[r2SCAN] CuAu-ordered AgInSe2 (remark: without LO-TO splitting): highest zone-center phonon frequency = 210 cm-1; vs measured: AgInSe2 (I-42d): highest zone-centre phonon = 219 cm⁻¹ (single crystal, polarised far-infrared reflectivity at room temperature)
[SevenNet-l3i5 (machine-learned potential)] Hf3NbFe8 intermetallic (space group P3m1, #156), uniaxial [0001] strain of -0.8%: volume = 13.9 Å³/atom
[PBEsol] Zr3MoC4 (space group C2/m), +3% uniaxial strain along [001]: longest distance from C to its first shell of neighbours = 2.389 Å, mean transverse strain = -0.653 %
[PW91] Mg2SSe (space group P-4m2), +1% uniaxial strain along [110], other dimensions held: calculated smallest direct gap = 2.801 eV
[HSE06@PBE] WSeTe (space group P6_3mc, #186): calculated smallest direct gap = 1.752 eV
[WC] fluorite CaF2, (001) plane strained biaxially by +2%: energy relative to the unstrained cell = 6.122 meV/atom, mean in-plane stress, positive in tension = 3.489 GPa
[PBEsol] Mo2N (space group I41/amd), +1.5% biaxial strain in the (001) plane: volume = 11.9 Å³/atom; vs measured: unstrained Mo2N (I41/amd): volume = 11.76 Å³/atom (diffraction)
[Stillinger-Weber (force field)] Cd4SSe2Te (space group Pmm2, #25), uniaxial [010] strain of -2%: energy relative to the unstrained cell = 2.522 meV/atom, uniaxial stress, positive in tension = -1.423 GPa
[PBEsol] indium aluminum oxide InAlO3 (space group P6_3/mmc, #194), (0001)-plane biaxial strain: +1%, cell clamped out of plane (remark: without LO-TO splitting): highest zone-center phonon frequency = 747 cm-1
[PBEsol] L21 TaFe2Al: density = 10.62 g/cm³, mean distance to the nearest neighbour = 2.531 Å, lattice constant a = 5.846 Å, mean distance from the Ta site to its 8 nearest neighbours = 2.531 Å
[PBE] Al2PAs (space group R3m, #160): lowest optical phonon at the zone centre (negative if imaginary) = 90.36 cm⁻¹, mean electronic relative permittivity = 8.788, long-wavelength refractive index (mean over directions) = 2.964, birefringence (extraordinary less ordinary index) = 0.000
[revTPSS] 1T-SnSe2 (space group P-3m1, #164): calculated band gap = 0.37 eV; vs measured: band gap = 1.05 eV (approximate value)
[PET-OMAD-S (machine-learned potential)] HfVMoC2 (space group R3m): elastic constant C44 = 75.96 GPa, Poisson's ratio (Hill average) = 0.298, longitudinal speed of sound in a polycrystal = 6.045 km/s, transverse speed of sound in a polycrystal = 3.240 km/s, elastic Debye temperature = 473.4 K
[PBE+U] GeTi2O6 (space group C2, #5): calculated band gap = 3.99 eV
[PBE] ZrNbTi2Si4 (space group Pmmm), at 2.5 GPa: density of states within about 0.2 eV of the Fermi level = 0.565 states/eV per atom
[PBE] rhombohedral CsGeCl3, uniaxial [1-100] strain of +0.75%: lattice constant c = 9.695 Å, density = 3.070 g/cm³, mean distance to the nearest neighbour = 2.702 Å, shortest distance from Cs to its first shell of neighbours = 3.874 Å, longest distance from Cs to its first shell of neighbours = 3.986 Å, mean transverse strain = -0.216 %; vs measured: unstrained CsGeCl3 (hexagonal): density = 3.15 g/cm³ (298 K)
[r2SCAN] iron telluride FeTe2 (space group P-3m1, #164): net magnetic moment = 0.60 μB/atom
[PET-MAD-S 1.6 (machine-learned potential)] magnesium zinc telluride Mg3Zn5Te8 (space group Pm, #6): volume = 30.4 Å³/atom
[LDA] Cu2Hg2N (space group P4/mmm) (remark: doubtful: it relaxed to a cell whose proportions differ from the given one's by over 8%): volume = 15.5 Å³/atom
[PBEsol] WMo3S7Se (space group P3m1, #156), (0001) plane strained biaxially by +2% (remark: doubtful: the gap is so narrow that the bands may be inverted): hole mass (harmonic mean over directions) = 0.781 m_e
[GFN1-xTB (tight binding)] Sn5Ge2Si3 (space group R3m), +1.5% uniaxial strain along [0001]: volume = 28.0 Å³/atom
[PBEsol] cadmium indium gallium oxide Cd2InGa3O8 (space group R-3m, #166): formation energy = -1.68 eV/atom
[PET-OMat-S (machine-learned potential)] titanium tantalum carbide TiTaC2 (space group R-3m, #166), uniaxial [0001] strain of +2%: energy relative to the unstrained cell = 4.951 meV/atom, uniaxial stress, positive in tension = 7.575 GPa
[r2SCAN] GeBi2S2Te2 (space group I-4m2, #119), at p = 2 GPa: lattice constant a = 5.832 Å, lattice constant c = 11.85 Å, density = 6.676 g/cm³, mean distance to the nearest neighbour = 2.854 Å, shortest distance from S to its first shell of neighbours = 2.828 Å, longest distance from S to its first shell of neighbours = 2.919 Å